Calculated properties

Cs8Mg4CrO4(SeO4)7·24H2O in No. 1 by DFT-HSE06 => calculated electronic band gap 4.84 eV
Zn7BeFe4(PO4)8 in No. 1 by r2SCAN+U (remark: the magnetic order is undecided) => highest magnetic moment on any atom 3.51 μ_B, magnetic polarization J 0.30 T, E(lowest non-FM order) − E(FM) 0.0 meV per magnetic atom
Bi16ZnNi7O48 in No. 12 by r2SCAN+U (remark: the magnetic order is undecided) => highest magnetic moment on any atom 1.69 μ_B, magnetic polarization J 0.03 T, unsigned degree of spin polarisation at EF 55 %, E(lowest non-FM order) − E(FM) -10 meV per magnetic atom
In3GaP4 in No. 121, (101)-oriented surface by r2SCAN+rVV10 => surface formation energy 1.11 J m⁻²
M-holmium tantalate by DFT-r2SCAN => density 9.40 g/cm^3, energy above the lowest-energy combination of other phases -66 meV per atom
RbLiSnO2 in No. 12, (001)-oriented surface, atoms: as cut by HSE06, as a correction to r2SCAN+rVV10 => E_vac − E_VBM (HSE06) 1.75 eV, EA (HSE06) -0.64 eV
Ca2Rh3Zn in No. 166, (11-23)-oriented surface by DFT-r2SCAN => surface formation energy 1.37 J m⁻²
β-barium tetraborate by DFT-r2SCAN => bulk modulus K 174 GPa
Sc6TeO12 in R-3 by DD-r2SCANH with spin-orbit coupling => calculated electronic band gap 6.40 eV
KNbTeO6 in No. 163, (0001)-oriented surface by DFT-r2SCAN => E_vac − E_VBM 5.91 eV
MoPt2-type WPt2 by DFT-r2SCAN => formation enthalpy -0.35 eV per atom
Ga2TiO5 in No. 58 by DFT-r2SCAN => density 4.37 g/cm^3, energy above the lowest-energy combination of other phases 89 meV per atom, cohesive energy per atom 5.53 eV per atom
Sc4Ti3O12 in P-1 by DFT-r2SCAN => formation enthalpy -3.61 eV per atom
Ni2Te4I in No. 166, (0001)-oriented surface, non-spin-polarized by r2SCAN+rVV10 => surface formation energy 0.27 J m⁻²
Nb6AuSb in No. 200 by DFT-r2SCAN => formation enthalpy -0.19 eV per atom
sodalite-type Cd4Al6O12Te by DFT-r2SCAN => cell volume per atom 15.7 Å3/atom
Rb3Bi2I6Br3 in No. 14, (103)-oriented surface by r2SCAN+rVV10 => surface formation energy 0.18 J m⁻²
Fe7Co4Ga in P-1, (001) surface by DFT-r2SCAN => E_ads(O) from r2SCAN -0.836 eV
tetragonal lead tellurite by DFT-r2SCAN => cell volume per atom 17.3 Å3/atom [experiment: PbTeO3 (C2/c): volume = 17.46 Å³/atom (295 K, diffraction)]
Hf3GeO8 in No. 121 by DD-r2SCANH with spin-orbit coupling => minimum direct energy gap less the fundamental gap with the dielectric-dependent hybrid DD-r²SCANH 0.15 eV
Ta3SiC2 in No. 194, (10-10)-oriented surface by DFT-r2SCAN => workfunction 3.88 eV
famatinite-type Cu3AsSe4 by r2SCAN+rVV10 => cell volume per atom 21.1 Å3/atom
wurtz-stannite Li2CdSnS4 by DFT-HSE06 => total magnetic moment per atom 0.00 Bohr magnetons per atom
Mn4FeGa in No. 65, (311)-oriented surface, slab: large by DFT-r2SCAN => E_ads(C) from r2SCAN 2.24 eV, E_ads(O) from r2SCAN -1.25 eV, E_ads(C) − E_ads(O) (r2SCAN) 3.50 eV
La5PTe4 in No. 139 by r2SCAN+rVV10 => shear modulus of elasticity 30 GPa, elastic modulus (E) 78 GPa
Li5As4 in No. 12, Cl interstitial by DFT-r2SCAN (remark: with the framework broken) => binding energy of a single interstitial Cl atom 1.49 eV
ScIn3N4 in Cm by DFT-r2SCAN => cell volume per atom 15.3 Å3/atom
Nd2InTe in No. 63 by r2SCAN+rVV10 => shear modulus of elasticity 33 GPa, elastic modulus (E) 84 GPa
NaSn2S3 in No. 71, (110)-oriented surface by RPBE => workfunction 3.86 eV
TaVB3 in No. 63, dilute Sn dopant by DFT-r2SCAN => enthalpy of solution of Sn 4.15 eV, solution energy of Sn at the solubility limit 4.15 eV, Sn-induced volume change per dopant atom 7.0 Å³
FeVTe2 in No. 14, non-spin-polarized by r2SCAN+rVV10 => cell volume per atom 21.0 Å3/atom
Ta6S in No. 2 by DFT-r2SCAN => shear modulus of elasticity 80 GPa, elastic modulus (E) 212 GPa